{"formula": "trigonal HgMg5S3Se3", "sg": "P3m1", "xc": "DFT (PBEsol)", "calculated Eg^dir [eV]": 1.236}
{"formula": "monoclinic Ba3Sr3Te2Se4", "sg": "C2", "xc": "HSE12", "calculated Eg^dir [eV]": 3.162}
{"formula": "SiF4", "sg": "I-43m", "xc": "PBE0-1/3", "calculated Eg^dir [eV]": 12.66}
{"formula": "SnO", "sg": "P63mc", "xc": "hybrid DFT (HSE06)", "calculated Eg^dir [eV]": 1.267, "observed": "SnO (P4/nmm): smallest direct gap 2.27 eV"}
{"formula": "monoclinic MgSnP2O8", "sg": "C2/m", "case": "-1.5% equibiaxial strain in (100)", "xc": "DD-RSH-CAM", "calculated Eg^dir [eV]": 7.536}
{"formula": "trigonal Ba2CaTe3", "sg": "P-3m1", "xc": "LC-ωPBE", "calculated Eg^dir [eV]": 7.588}
{"formula": "rhombohedral Al4P2AsSb", "sg": "R3m", "case": "external pressure of 4 GPa", "xc": "hybrid DFT (HSE06)", "calculated Eg^dir [eV]": 1.496}
{"formula": "rhombohedral ordered Ga0.875Al0.125N", "sg": "R3m", "xc": "r2SCANh", "calculated Eg^dir [eV]": 3.069}
{"formula": "tetragonal Be2CdHgTe4", "sg": "I-4", "xc": "hybrid DFT (HSE06)", "calculated Eg^dir [eV]": 2.012}
{"formula": "cubic CaIn2O4", "sg": "Fd-3m", "case": "at the lattice parameters of CaY2O4", "xc": "hybrid DFT (HSE06)", "calculated Eg^dir [eV]": 2.988, "observed": "unstrained CaIn2O4 (orthorhombic, Pnma): band gap 3.88 eV (powder, diffuse reflectance)"}
{"formula": "monoclinic Ba2CaWO6", "sg": "C2/m", "xc": "hybrid DFT (HSE06)", "calculated Eg^dir [eV]": 4.360, "observed": "Ba2CaWO6 (I4/m): band gap 3.6 eV (powder, diffuse reflectance)"}
{"formula": "tetragonal ordered Ba0.8Sr0.2O", "sg": "I4/m", "case": "+3.38% [110]/[001] shear strain", "xc": "DFT (r2SCAN)", "calculated Eg^dir [eV]": 2.532}